{"compound": "orthorhombic LiTi2O4", "space_group": "Imm2", "system": "wavelength: 633, thickness: 200", "method": "PBEsol, from the optical spectrum", "plasma energy of the free electrons [eV]": 3.08}
{"compound": "tetragonal Pd3As", "space_group": "I-4", "method": "r2SCAN, from the Fermi surface", "mean plasma frequency [eV]": 2.62}
{"compound": "monoclinic ordered ZrTe2.5S0.5", "space_group": "Pm", "method": "r2SCAN+D4", "energy of formation [eV/atom]": -0.9}
{"compound": "hexagonal TiRuP", "space_group": "P-62m", "method": "PBEsol", "resistivity at 300 K of a square wire 8 nm wide [μΩ cm]": 110.9}
{"compound": "alpha-NaCoO2", "method": "r2SCAN", "volume [Å³/atom]": 9}
{"compound": "cubic Mn2AuHg", "space_group": "Fm-3m", "method": "r2SCAN", "largest atomic moment [μB]": 4.22, "magnetisation [T]": 0.00, "size of the spin polarisation at Fermi level [%]": 0.0, "lead of parallel spins over the best other order [meV per magnetic atom]": -71}
{"compound": "tetragonal SnO", "method": "vdW-DF-cx", "volume [Å³/atom]": 17, "lab value": "volume 17.48 Å³/atom (diffraction)"}
{"compound": "orthorhombic CdIBr", "space_group": "Pmmn", "method": "r2SCAN, of the electrons alone, at long wavelengths", "birefringence": 0.169, "refractive index": 2.079}
{"compound": "rhombohedral Tl2AcAgTe3", "space_group": "R3m", "method": "r2SCAN, of the electrons alone, at long wavelengths", "birefringence": 0.164, "refractive index": 3.026}
{"compound": "alpha-cristobalite GeO2", "space_group": "P41212", "system": "temperature: 300", "method": "r2SCAN", "lattice thermal conductivity in its best direction at 300 K by the Boltzmann equation in r2SCAN [W/(m K)]": 9.30, "lattice thermal conductivity in its worst direction at 300 K by the Boltzmann equation in r2SCAN [W/(m K)]": 5.49, "ratio of the best direction's lattice thermal conductivity to the worst's at 300 K by the Boltzmann equation in r2SCAN": 1.69, "mean lattice thermal conductivity with one isotope of each element at 300 K by the Boltzmann equation in r2SCAN [W/(m K)]": 6.83, "mean width of the phonons, as a share of their frequency, in r2SCAN at 300 K [%]": 2.0, "share of the heat-carrying phonons' scattering that is by four-phonon collisions at 300 K by the Boltzmann equation in r2SCAN [%]": 34}
{"compound": "monoclinic Sn3Se2S4", "space_group": "C2/m", "method": "r2SCAN+rVV10", "density [g/cm³]": 4.89, "energy above competing phases [meV/atom]": 4, "cohesive energy [eV/atom]": 3.61}
{"compound": "tetragonal CsAgPb3", "space_group": "I-4m2", "method": "LDA", "energy of formation [eV/atom]": 0.0}
{"compound": "fluorite-type ScH2", "space_group": "Fm-3m", "method": "r2SCAN, harmonic", "lowest optical phonon at Γ (negative if imaginary) by r2SCAN [cm⁻¹]": 998, "highest phonon at Γ without the LO shift by r2SCAN [cm⁻¹]": 1231, "lowest phonon among the waves that double the cell (negative if imaginary) by r2SCAN [cm⁻¹]": 179, "most imaginary phonon (negative, or 0 if there is none) by r2SCAN [cm⁻¹]": 0, "top of the phonon spectrum by r2SCAN [cm⁻¹]": 1269, "mean phonon frequency by r2SCAN [cm⁻¹]": 811}
{"compound": "orthorhombic ordered Zr0.25Ti0.75H", "space_group": "Fmmm", "method": "r2SCAN", "calculated band gap [eV]": 0.0}
{"compound": "cubic NaI", "space_group": "Fm-3m", "method": "r2SCAN", "density [g/cm³]": 3.69, "energy above competing phases [meV/atom]": -795, "cohesive energy [eV/atom]": 2.65, "lab value": "density 3.67 g/cm³ (undoped), cohesive energy 518 kJ/mol (heats of formation)"}
{"compound": "monoclinic KNdGeS4", "space_group": "P21", "method": "r2SCAN", "volume [Å³/atom]": 27}
{"compound": "monoclinic UGeV2O10", "space_group": "C2/c", "method": "r2SCAN", "remark": "without LO-TO splitting", "top optical phonon [cm-1]": 1009}
{"compound": "Sb2Te3", "space_group": "C2/m", "method": "rev-vdW-DF2", "calculated band gap [eV]": 0.1, "lab value": "Sb2Te3 (R-3m): band gap 0.3 eV (300 K)"}
{"compound": "Ba2Ti2SiO8", "space_group": "Pc", "method": "r2SCAN, static, by perturbation theory", "powder's static d [pm/V]": 4.73, "static d for like polarisations in the best direction [pm/V]": 6.60}
{"compound": "tetragonal Nb2W", "space_group": "I4/mmm", "method": "r2SCAN", "calculated band gap [eV]": 0.0}
{"compound": "rhombohedral Mg4O3(CN2)", "space_group": "R-3m", "method": "HSE06", "calculated least direct gap [eV]": 5.04}
{"compound": "rhombohedral TlSbSe2", "space_group": "R3m", "system": "start: r²SCAN", "method": "GW (G₀W₀@r2SCAN)", "calculated band gap [eV]": 0.5, "lab value": "TlSbSe2 (monoclinic, P21): band gap 0.82 eV (single crystal)"}
{"compound": "orthorhombic ordered In0.5Al0.5N", "space_group": "Pna21", "method": "r2SCAN", "electronic permittivity": 5.50, "lowest optical vibration at Γ [cm⁻¹]": 110, "highest vibration at Γ, with the longitudinal shift [cm⁻¹]": 801, "mean frequency of the polar vibrations [cm⁻¹]": 426}
{"compound": "orthorhombic NaBeTaO4", "space_group": "Pnma", "method": "PBEsol", "electronic permittivity": 3.69, "lowest optical vibration at Γ [cm⁻¹]": -39, "highest vibration at Γ, with the longitudinal shift [cm⁻¹]": 1017}